Computed values

* alpha-titanium nitride iodide: LDA atomic volume 20.0 A^3/atom; vs expt.: volume 20.68 Å³/atom (diffraction)
* monoclinic ordered Sn0.75Ge0.25S0.25Se1.75 (Pm), nanosheet, layer number N = 1: LDA hole effective mass mh* harmonically averaged over directions 0.338 mₑ
* orthorhombic lead(II) titanate (Pmm2), N dopant on an O site (NO) (site 1 of 3), (100)-oriented, in-plane biaxial strain of +0.75%, 1 of 18 sites doped: PBE calculated maximum bandgap in the neighbourhood of the Fermi energy 1.449 eV, calculated HOMO-LUMO gap 0.000 eV
* Be2BiI (P3m1), (11-20) surface, 8.2 Å film: r²SCAN (remark: doubtful: the cells may differ in a second way, such as a distortion that only some of them made, so their differences needn't come from the stated change) ionisation energy 4.30 eV
* GaNb4Se8 (F-43m), neutral Ga-on-Nb antisite, 26-atom cell: PBE density of electronic states g(E) within roughly 0.4 eV on either side of the Fermi level 0.450 states/eV per atom
* hexagonal Cd3Sc (P63/mmc), neutral Cd self-interstitial (Cd_i), 24-atom supercell: r2SCAN+rVV10 density of electronic states g(E) within roughly 0.4 eV on either side of the Fermi level 0.481 states/eV per atom
* trigonal WNbSSe3 (P3m1), neutral W-on-Se antisite defect (WSe) (site 2 of 3), 24-site supercell, all Δμ = 0 relative to the elemental phases: PET-MAD-S 1.6 (machine-learned potential) (remark: doubtful: it includes the strain energy of another functional's geometry) formation enthalpy 4.78 eV
* t-barium tin tetrafluoride, nanosheet, layer number N = 1: RPBE+D3 (remark: doubtful: it includes the strain energy of another functional's geometry) formation energy per atom -3.05 eV atom⁻¹
* monoclinic Bi5SbTe9 (Cm), neutral Bi-on-Te antisite defect (BiTe) (site 3 of 6), 30-site supercell, all Δμ = 0 relative to the elemental phases: PBE+D3 (remark: doubtful: it includes the strain energy of another functional's geometry) formation enthalpy 0.65 eV
* Cd4STe3 (Pmm2): PBEsol+D3 hole effective mass mh* harmonically averaged over directions 0.142 mₑ
* rhombohedral ordered PbS0.2Se0.4Te0.4 (R3m): PET-MAD-S 1.6 (machine-learned potential) (remark: without LO-TO splitting) top zone-centre optical mode 205 cm^-1
* (010)-oriented monoclinic Pb6S5Se surface (C2/m), slab thickness = 18.9 Å: r²SCAN (remark: doubtful: it includes the strain energy of another functional's geometry) surface energy γ 0.46 J m⁻²
* (110)-oriented orthorhombic CuPt2Co surface (Pmmm), slab thickness = 6.5 Å: revPBE (remark: doubtful) spin polarization near the Fermi level -63.63 %
* (001)-oriented monoclinic Hg2P3Cl surface (C2/c), slab thickness = 3.7 Å: PBEsol electron affinity χ 3.45 eV
* LaAl2Ge2 (P-3m1), neutral Ge interstitial, under -1.5% of biaxial strain in the (0001) plane, 45-atom cell: PBEsol maximum displacement of a host atom from its unrelaxed position 0.219 Å
* Mg3Cd3S3TeSe2 (P31m): LDA formation energy per atom -0.92 eV atom⁻¹
* anti-ThCr2Si2-type BiLa2O2, neutral missing La atom (VLa), 25-atom supercell: PBEsol mean radial displacement of the defect's first coordination shell (positive outward) 0.172 Å, maximum displacement of a host atom from its unrelaxed position 0.423 Å
* cadmoselite (cadmium(II) selenide), (10-10) surface, slab thickness = 18.6 Å: HSE06@PBE ionisation energy 6.20 eV; vs expt.: CdSe (P63mc): ionisation energy 6.62 eV (photoemission)
* (11-20)-oriented trigonal CoIrRu surface (P3m1), slab thickness = 3.9 Å: LDA surface energy γ 3.31 J m⁻²
* orthorhombic SnPb4SeTeS3 (Imm2): PBE volumetric mass density 7.169 g/cm3, average nearest-neighbor distance ⟨dNN⟩ 2.968 Å, lattice parameter a 4.317 Å, lattice parameter b 6.162 Å, unit-cell parameter c 21.77 Å, mean separation ⟨d⟩ between tellurium and its 6 closest neighbors 3.168 Å
* sodium hexabromorhenate(IV), nanosheet: HSE06 largest atomic spin magnetic moment 2.650 μ_B
* SnGe4SiN8 (Pm): r²SCAN lattice parameter a 8.101 Å, lattice parameter b 3.109 Å, unit-cell parameter c 8.148 Å, conventional-cell β 119.8 degrees
* (111)-oriented cubic Sn2Au surface (Fm-3m), slab thickness = 7.7 Å: SevenNet-0 (machine-learned potential) surface energy γ 0.25 J m⁻²
* orthorhombic IrSbS (Pmn21): LDA lattice parameter a 3.837 Å, lattice parameter b 4.891 Å, unit-cell parameter c 6.008 Å
* trigonal ordered GaTe0.5Se0.5 (P3m1): PBE+D3(BJ) (remark: without LO-TO splitting) top zone-centre optical mode 288 cm^-1
* monoclinic Y2GeSiO7 (Cm): PBE lattice parameter a 6.986 Å, lattice parameter b 9.153 Å, unit-cell parameter c 4.894 Å, volumetric mass density 4.240 g/cm3, average nearest-neighbor distance ⟨dNN⟩ 1.795 Å, conventional-cell β 102.2 degrees
* (001)-oriented orthorhombic ordered Mg0.8Zn0.2O surface (Immm), slab thickness = 14.9 Å: PBEsol average nearest-neighbor distance ⟨dNN⟩ 2.063 Å, extent of the slab's atomic coordinates along the surface normal 13.34 Å, minimum nearest-neighbour distance 1.991 Å
* rhombohedral ordered Cd0.5Zn0.5Te (R3m): PBEsol calculated Eg (direct) 0.707 eV
* tetragonal In2Au (P4/nmm): r2SCAN+rVV10 calculated band gap Eg 0.00 eV; vs expt.: In2Au (Fm-3m): band gap 0 eV (a metal, no gap)
* rhombohedral TiNaO2 (R3m), Zr dopant on a Ti site (ZrTi), substituted fraction x = 1/7: PBEsol substitution energy E_sub -0.03 eV
* (010)-oriented monoclinic ordered Zr0.5Ti0.5O2 surface (Pc), slab thickness = 9.8 Å: LDA electron affinity χ 4.29 eV
* (100)-oriented monoclinic CoRuGeSi surface (P21), slab thickness = 9.2 Å: LDA (remark: doubtful: it includes the strain energy of another functional's geometry) surface energy γ 2.29 J m⁻²